DFT results

| Formula | Symmetry | Method | Result | observed |
|---|---|---|---|---|
| tetragonal Mg3SnP2Te2 | P-4m2 | DFT (r2SCAN) | density 3.65 g/cm³; energy above competing phases 45 meV/atom; cohesive energy 3.16 eV/atom | - |
| Fe5Ru4Ge3 | I4/mmm | DFT (r2SCAN) | net moment 1.24 μB per atom | - |
| Hg2OI | P2/m | DD-r²SCANH with spin-orbit coupling | calculated band gap 2.65 eV | - |
| rhombohedral LaCuO3 | - | DFT (r2SCAN) | volume 11.5 Å³ per atom | volume 11.54 Å³/atom (diffraction) |
| fluorite-type AuIn2 | - | r²SCAN, from the Fermi surface | mean plasma frequency 7.64 eV | - |
| orthorhombic BiZnPd2O6 | Cccm | r²SCAN+rVV10 | density 8.13 g/cm³; energy above competing phases 73 meV/atom; cohesive energy 3.98 eV/atom; states at Fermi level 0.39 per eV per atom | - |
| CoB2 | P6/mmm | DFT (r2SCAN) | net moment 0.00 μB per atom | - |
| monoclinic calcium metavanadate | C2/m | r²SCAN+rVV10 | volume 12.1 Å³ per atom | - |